At the r2SCAN level, KNb2S4 (Imm2) shows a plasma frequency along the a axis of 2.60 eV, an intraband plasma frequency for b-axis polarisation of 0.18 eV and a c-axis plasma frequency of 2.73 eV. According to r2SCAN, Dy4AlS2 (Cmcm) (remark: 4f moments left out; the magnetic order is undecided) has a maximum local magnetic moment of 0.04 μ_B, a saturation magnetic polarisation Js of 0.03 T and a Fermi-level spin polarization magnitude of 7 %. At the Boltzmann equation in r²SCAN level, PbTi2O5 (Pmmn) shows a r2SCAN BTE coherent share of κ_lat at 300 K of 16.54 %, a ratio of largest to smallest principal lattice thermal conductivity at 300 K from the phonon Boltzmann equation at the r²SCAN level of 2.90, a lattice thermal conductivity along the least conductive direction at 300 K (BTE, r2SCAN) of 1.37 W/(m·K), a ⟨Γ/ω⟩ (phonon BTE, r2SCAN, 300 K) of 3.89 % and an average lattice thermal conductivity at 300 K (r2SCAN) of 2.77 W/(m·K). According to r²SCAN+rVV10, the (0001) surface of LiSn2Te3 (P-3m1) has a work function φ of 3.8 eV. According to r2SCAN, YPd2Au4 (I4/mmm) has a K0 of 142 GPa. According to r2SCAN, the (013) surface of Ga8SiO14 (Pmc21) (remark: perhaps lowered by a distortion) has an E_surf of 1.1 J m⁻². At the HSE06 level, MgBe2Se3 (Cc) shows a calculated smallest direct band-gap energy Eg,dir of 3.86 eV. At the r2SCAN level, CaAuSn (Imm2) shows a cell volume per atom of 24 Å^3/atom. In the lab, CaAuSn (Pnma) shows a volume of 23.54 Å³/atom (diffraction).